With PBE, we obtain for a (11-20)-oriented surface of Ni-Au-Sn compound NiAuSn2 (P-3m1, no. 164) (8.3 Å thick layer) a vacuum work function of 4.49 eV.
With LDA, we obtain for Ge1 Pb1 Sn2 (11-20) (P3m1, no. 156) (6.9 Å thick layer) a vacuum work function of 4.57 eV.
With PBE, we obtain for the (11-20) surface of ScInN2 (R-3m) (8.1 Å film) a vacuum work function of 3.90 eV.
With r2SCAN, we obtain for a film with its surfaces parallel to the (111) planes of Ta (roughly 13 Å in thickness, outermost Ta sites occupied by Au) a vacuum work function of 4.57 eV.
Calculations on the (010) surface of PdSe2 (Pa-3) (12.5 Å film) with PBE yield a vacuum work function of 4.87 eV. As measured, PdSe2 (puckered pentagonal layered, Pbca) has a work function of 4.88 eV (film, 20 layers, Kelvin probe force microscopy).
Calculations on the (0001) surface of C40 VSi2 (P6422) (6.4 Å film) with PW91 yield a vacuum work function of 4.16 eV. In the lab, VSi2 (P6222) shows a work function of 3.2 eV (298 K).
Calculations on pyrite CuS2 (001) (8.6 Å thick layer) with r²SCAN+D3(BJ) yield a vacuum work function of 5.25 eV.
Calculations on a (010) film of InPb (about 10 Å thick ({110} on the underlying cubic axes)) with LDA yield a vacuum work function of 4.10 eV.
With HSE06, we obtain for a sheet of rhombohedral graphite (C) (R-3m) (2 layers) (remark: doubtful) a vacuum work function of 4.34 eV. Experimentally, C (graphene, P63/mmc) has a work function of 4.34 eV (monolayer, film).
With r2SCAN, we obtain for the (10-10) surface of ZrOs2 (P63/mmc) (4.5 Å film) a vacuum work function of 3.88 eV.
Calculations on a (11-20)-oriented surface of Ni-Fe compound NiFe (R-3m, no. 166) (6.2 Å thick layer) with PBE yield a vacuum work function of 3.79 eV.
With PBE, we obtain for the (110) surface of Ru2HgSi (P4/mmm) (6.2 Å film) a vacuum work function of 4.33 eV.
With RPBE, we obtain for a (100)-oriented surface of zirconium copper silicide (ZrCuSi2) (P4/nmm, no. 129) (5.5 Å thick layer) a vacuum work function of 4.10 eV.
Calculations on a (100)-oriented surface of indium copper oxide (InCu3O2) (P2, no. 3) (13.6 Å thick layer) with PBEsol yield a vacuum work function of 4.11 eV.
With PBE, we obtain for a (110)-oriented surface of titanium niobium carbide (TiNbC2) (P4/mmm, no. 123) (8.8 Å thick layer) a vacuum work function of 3.91 eV.
With r²SCAN+rVV10, we obtain for a (010)-oriented surface of tantalum tungsten titanium carbide (Ta4WTiC6) (C2/m, no. 12) (14.1 Å thick layer) a vacuum work function of 4.08 eV.
With r2SCAN, we obtain for dhcp Al (0001) (11.8 Å thick layer) a vacuum work function of 4.12 eV. Experiment gives Al (Fm-3m) a work function of 4.08 eV (approximate, electrode metal).
Calculations on the (111) surface of Ag (Fm-3m) (12.0 Å film) with RPBE yield a vacuum work function of 4.28 eV. When it is measured, the work function is 4.6 eV (fcc, (111) face, 300 K, UPS secondary electron cutoff).
With PBE, we obtain for the (11-20) surface of Ti3NbAl2C2 (P3m1) (7.7 Å film) a vacuum work function of 3.30 eV.
With PBEsol, we obtain for B1 InN (001) (9.3 Å thick layer) (remark: doubtful) a vacuum work function of 4.32 eV.
Calculations on ordered W0.5Mo0.5C (11-20) (P-6m2, no. 187) (8.7 Å thick layer) with r2SCAN yield a vacuum work function of 4.50 eV.
With LDA, we obtain for the (001) surface of rock-salt ZrN (Fm-3m) (13.7 Å film) a vacuum work function of 2.73 eV. Experimentally, ZrN (Fm-3m) has a work function of 3.9 eV.
Calculations on cubic TiC (110) (4.6 Å thick layer) with PBEsol yield a vacuum work function of 4.07 eV. As measured, it has a work function of 3.7 eV ((110) face).
Calculations on a film with its surfaces parallel to the (10-10) planes of potassium rhodium fluoride (K2RhF6) (with a thickness of about 10 Å) with PBEsol yield a vacuum work function of 5.28 eV.
Calculations on bcc Fe (110) (Im-3m, no. 229) (8.0 Å thick layer) with PW91 yield a vacuum work function of 4.84 eV. Measurements on it find a work function of 5.12 eV ((110) face).
Calculations on the (110) surface of MoCoSi (F-43m) (5.8 Å film) with RPBE yield a vacuum work function of 4.37 eV.
Calculations on the (0001) surface of hcp Rh (P63/mmc) (6.5 Å film) with PBEsol yield a vacuum work function of 5.40 eV. Experimentally, Rh (Fm-3m) has a work function of 4.58 eV (outgassed surface, thermionic emission).
With r2SCAN, we obtain for a film with its surfaces parallel to the (100) planes of B1 Ca1 Ge1 P1 (about 8 Å thick, orientation given in the ordered crystal's axes, with lead in place of the outermost germanium) a vacuum work function of 3.66 eV.
With PBEsol, we obtain for a film with its surfaces parallel to the (110) planes of Co-Fe compound CoFe (roughly 8 Å in thickness, outermost Fe sites occupied by Ga) a vacuum work function of 4.78 eV.
Calculations on a (11-20)-oriented surface of Th-Ag compound ThAg2 (P6/mmm, no. 191) (12.0 Å thick layer) with r²SCAN+SOC yield a vacuum work function of 3.74 eV.
Calculations on a film with its surfaces parallel to the (110) planes of Pd-Au compound PdAu (~10 Å thick ({100} of the parent cubic lattice), outermost Au replaced by Pt) with LDA (remark: doubtful) yield a vacuum work function of 5.84 eV.
With PBE+rVV10L, we obtain for β-MoGe2 (001) (4.1 Å thick layer) a vacuum work function of 4.43 eV.